Calculated properties

r2SCAN+rVV10 predicts that TiTa2WAl8 intermetallic (Imm2, #44) has a theoretical VBM–CBM gap of 0.00 eV.

DFT-LDA predicts that ordered MgGe0.5Si0.5N2 (Pc, #7) (+3% shear strain between [100] and [010]) has a theoretical VBM–CBM gap of 3.62 eV.

GLLB-SC predicts that Na3AlP2 (sodium aluminum phosphide) (C2/c, #15) (-4.5% biaxial strain in the (001) plane) has an average electron effective mass of 0.57 m_e.

DFT (PBEsol) predicts that FeRhGe (iron rhodium germanide) (P-62m, #189) has a magnetic moment per atom of 0.96 μB/atom.

DFT (PBE) predicts that high-temperature clinoenstatite (MgO3Si) (C2/c, #15) (-1% biaxial strain in the (010) plane) has a theoretical lowest direct band-gap energy E_dir of 4.723 eV. In the lab, unstrained MgO3Si (enstatite, Pbca) shows a band gap of 8.8 eV (300 K, normal-incidence specular reflectance).

EDIP (force field) gives 8H-CSi (P63mc, #186) (+3% biaxial strain in the (10-10) plane) a volume per atom of 10.8 Å³ per atom. When unstrained CSi (8-layer polytype, P63mc) is measured, the volume is 10.34 Å³/atom (diffraction).

DFT (PBE) gives β-MoSi2 (P6222) an elastic tensor component C44 of 141.2 GPa.

SevenNet-0 (machine-learned potential) predicts that CuGaCr2Se6 (copper gallium chromium selenide) (R3, #146) (remark: doubtful: it relaxed to a cell whose proportions differ from the given one's by over 8%) has a bulk modulus K of 19 GPa.

DFT-LDA gives B1 MgS (-2% biaxial strain in the (001) plane) an ε(0) of 13.4. Measurements on unstrained MgS (rock salt, Fm-3m) find a static permittivity of 11.

rigid-ion Morse (force field) gives ordered Ba0.5Sr0.5TiO3 (I4mm, #107) (+3% shear strain between [001] and [100]) (remark: doubtful) a strain energy E_s of 4.497 meV per atom and a τ of 3.853 GPa.

PBE+D3(BJ) gives S2Se2VW (P-6m2, #187) (on the lattice of TaWS2Se2) a magnetic moment per atom of 0.13 μB/atom.

SCAN predicts that Sr2AlTaO6 (P4/mmm) (+1.5% biaxial strain in the (001) plane, other dimensions held) has a theoretical VBM–CBM gap of 1.38 eV.